Calculations on a tetragonal MnNi<sub>6</sub>As(201) slab [P4/mmm] with r2SCAN+rVV10 yield a work function of 4.8 eV. Calculations on defect chalcopyrite zinc thiogallate with AMSET without the carriers' screening of phonons (r2SCAN's bands fitted to HSE06's, with spin-orbit coupling) yield a fraction of hole scattering due to polar phonons in the pure crystal at 600 K of 93 %, an AMSET peak σS² along the most favorable axis divided by σS² along the least favorable axis at equal p-type doping and 600 K of 1.2, an AMSET best-axis power factor S²σ at optimal hole doping at 600 K of 16.9 μW/(cm K²), an AMSET-predicted p-type electrical conductivity at a carrier density of 10¹⁹ cm⁻³ and T = 600 K of 9 S/cm and an AMSET-calculated mobility at 600 K for a hole concentration of 10¹⁹ cm⁻³ of 6 cm2/V·s. Calculations on tetragonal Mn<sub>3</sub>Fe<sub>4</sub> [I4/mmm] with r2SCAN+DMFT at 600 K with a fixed double counting yield a DMFT-calculated visible light transmission (VLT) through a 10 nm metal layer of 18 %, a paramagnetic gap from the DMFT optics calculation of 0.0 eV, an optical spectral weight ratio SW_DMFT/SW_band (0.5 eV cutoff) of 56 %, an optical absorption coefficient α at λ = 5000 nm (DMFT) of 33.2 per μm, a 5000 nm optical reflectivity within DMFT of 86 % and an α<sub>sol</sub> (flat surface, DMFT) of 30.4 %. Calculations on monoclinic BaGaAlO<sub>4</sub> [C2] with DD-RSH-CAM with spin-orbit coupling yield a calculated DD-RSH-CAM minimum direct gap minus fundamental gap of 0.00 eV. Calculations on orthorhombic La<sub>3</sub>InTe<sub>6</sub> [Cmc2<sub>1</sub>] with DD-RSH-CAM with spin-orbit coupling yield a calculated band-gap energy of 1.5 eV. With r2SCAN meta-GGA, we obtain for an α-BaZn<sub>2</sub>As<sub>2</sub>(010) slab a surface energy per unit area of 0.7 J/m2. Calculations on orthorhombic Sc<sub>2</sub>Rh<sub>3</sub>Ge<sub>5</sub> [Cmc2<sub>1</sub>] with r2SCAN meta-GGA yield a ρ of 7.70 g/cc, a formation energy ΔE<sub>cp</sub> relative to the most competing phases of 43 meV/atom, an atomization energy per atom of 5.10 eV atom⁻¹ and a DOS(E<sub>F</sub>) of 0.35 per eV per atom. With r2SCAN+rVV10, we obtain for Ag2Zn3 [C2/m] a compression modulus of 111 GPa. With r2SCAN meta-GGA, we obtain for tetragonal Ag<sub>2</sub>HgGeTe<sub>4</sub> [I-4] a mean atomic volume of 32 Å^3/atom. With r2SCAN meta-GGA, we obtain for a monoclinic Ce<sub>2</sub>CoSi<sub>2</sub>(10-1) slab [C2/m] a surface energy per unit area of 1.1 J/m2. With r2SCAN meta-GGA, we obtain for rhombohedral yttrium oxyfluoride [R-3m] a compression modulus of 146 GPa. Calculations on cubic Ti<sub>3</sub>TaC<sub>4</sub> [Pm-3m] with r2SCAN meta-GGA yield an E<sub>form</sub> of -1.0 eV atom⁻¹. Calculations on monoclinic SrCaCrNbO<sub>6</sub> [Pc] with Boltzmann equation in r2SCAN+U yield a coherence fraction κ<sub>C</sub>/κ<sub>L</sub> at 600 K (r2SCAN+U, BTE) of 32.31 % and a mean relative phonon linewidth at 600 K (BTE, r2SCAN+U) of 4.89 %. Calculations on monoclinic InGe<sub>3</sub>C<sub>3</sub>N [Pm] with HSE06 hybrid DFT yield a calculated band-gap energy of 2.7 eV. With r2SCAN meta-GGA, we obtain for the (001) surface of Nb3AuZn [I4mm] a surface energy per unit area of 1.5 J/m2. Calculations on hexagonal delafossite copper scandium oxide with r2SCANh yield a calculated smallest direct band-gap energy E<sub>g</sub>,dir of 3.39 eV, a ρ of 4.60 g/cc and a formation energy ΔE<sub>cp</sub> relative to the most competing phases of 0 meV/atom. When CuScO2 (3-layer polytype, R-3m) is measured, the optical gap is 3.88 eV (powder, UV-vis absorption spectra).